DFT results

DFT (PBEsol) run on tetragonal La₂O₂Se (I4/mmm, #139), -0.5% isotropic strain within the (001) plane finished: volume = 19.8 Å³/atom; vs measured: unstrained La2O2Se (P-3m1): volume 20.44 Å³/atom (diffraction)
PET-OMat-S (machine-learned potential) run on FeGa2Si (P63/mmc) finished: volume = 13.9 Å³/atom
DFT-LDA run on rhombohedral BaIr₂Ni (R3m, #160) finished: volume = 21.1 Å³/atom
DFT (PBEsol) run on monoclinic PbO₂ (C2/m, #12), uniaxial strain ε = +2% along [010] finished: volume = 14.8 Å³/atom; vs measured: unstrained PbO2 (P42/mnm): volume 13.87 Å³/atom (diffraction)
DFT (PBEsol) run on orthorhombic ordered SrSe₀.₂₅Te₀.₇₅ (Cmmm, #65) finished: volume = 34.4 Å³/atom
rev-vdW-DF2 run on tetragonal Hf₂Ge (I4/mcm, #140), uniaxial strain ε = +1.5% along [100] finished: volume = 19.2 Å³/atom
MACE-MPA-0 (machine-learned potential) run on BiO2 (C2/c) finished: volume = 15.0 Å³/atom; vs measured: volume 13.98 Å³/atom (diffraction)
vdW-DF3-opt1 run on monoclinic KRbNa₂ZrS₃Se (Cm, #8) (remark: doubtful: the cells may differ in a second way, such as a distortion that only some of them made, so their differences needn't come from the stated change) finished: volume = 34.4 Å³/atom
DFT (r2SCAN) run on MgZn2SSeTe (P1) finished: volume = 24.6 Å³/atom
SevenNet-0 (machine-learned potential) run on rhombohedral In₃Al₂P₂Sb₃ (R3m, #160), +3% isotropic strain within the (0001) plane finished: volume = 30.9 Å³/atom
DFT-LDA run on rhombohedral ordered Sn₀.₁Ge₀.₃Si₀.₆ (R3m, #160), -1.2% isotropic strain within the (0001) plane finished: volume = 21.5 Å³/atom
hybrid DFT (HSE06) run on Sr2HfS4 (I4/mmm) finished: volume = 25.7 Å³/atom